First-principles data

Ca2PbF6 (space group P-3m1) by PBE → volume 15.3 Å³ per atom
In2GaAs3 (space group No. 9) by PBEsol → volume 26.3 Å³ per atom
MgAs2O6 (space group No. 12) by PET-OMat-S (machine-learned potential) → volume 13.1 Å³ per atom
Al4Co (space group P-1) by PBE → volume 14.6 Å³ per atom
KTaO3 (space group Pm-3m) by PBEsol → volume 12.7 Å³ per atom [expt.: volume = 12.69 Å³/atom (298 K, diffraction)]
zinc-blende SnGe by LDA → volume 27.3 Å³ per atom
BAlN2 (space group No. 156) by r2SCAN → volume 8.2 Å³ per atom
zinc-blende InP (space group F-43m) by MACE-MPA-0+D3(BJ) (machine-learned potential) → volume 26.0 Å³ per atom [expt.: volume = 25.03 Å³/atom (diffraction)]
NbRu2Al (space group No. 123) by PET-OMAD-S (machine-learned potential) → volume 14.4 Å³ per atom [expt.: NbRu2Al (Fm-3m): volume = 14.43 Å³/atom (diffraction)]
2H-lead iodide (space group No. 164) by PBEsol+D3(BJ) → volume 37.6 Å³ per atom [expt.: volume = 41.79 Å³/atom (diffraction)]
rock-salt germanium carbide (space group No. 225) by GFN1-xTB (tight binding) → volume 10.6 Å³ per atom
Zn2SnSiN4 (space group No. 7) by r2SCAN → volume 11.8 Å³ per atom
TiPt2S2Se4 (space group No. 8) by r2SCAN+D3(BJ) → volume 20.9 Å³ per atom
CoNi2Cl5Br (space group No. 8) by rev-vdW-DF2 → volume 20.3 Å³ per atom
Pd3Pt5Ge4Si4 (space group No. 8) by PBE → volume 16.0 Å³ per atom
Y3InN4 (space group No. 166) by PET-OMAD-S (machine-learned potential) → volume 13.8 Å³ per atom
In3As2Sb (space group P3m1) by PET-OMAD-S (machine-learned potential) → volume 30.3 Å³ per atom
zinc oxide (ZnO) (space group No. 216) by MACE-MPA-0+D3(BJ) (machine-learned potential) → volume 12.2 Å³ per atom [expt.: ZnO (P63mc): volume = 11.90 Å³/atom (293 K, diffraction)]
Li2NaAgS2 (space group No. 115) by LDA → volume 17.4 Å³ per atom
NaLi5ZnGa2 (space group No. 8) by PBEsol → volume 18.9 Å³ per atom
yttrium orthoaluminate (YAlO3) (space group No. 155) by PBEsol → volume 11.3 Å³ per atom [expt.: YAlO3 (P63/mmc): volume = 12.34 Å³/atom (diffraction)]
InBN2 (space group No. 8) by r2SCAN → volume 11.4 Å³ per atom
WSiC2 (space group P-4m2) by revPBE → volume 12.0 Å³ per atom
In2PSb (space group No. 166) by SevenNet-l3i5 (machine-learned potential) → volume 25.0 Å³ per atom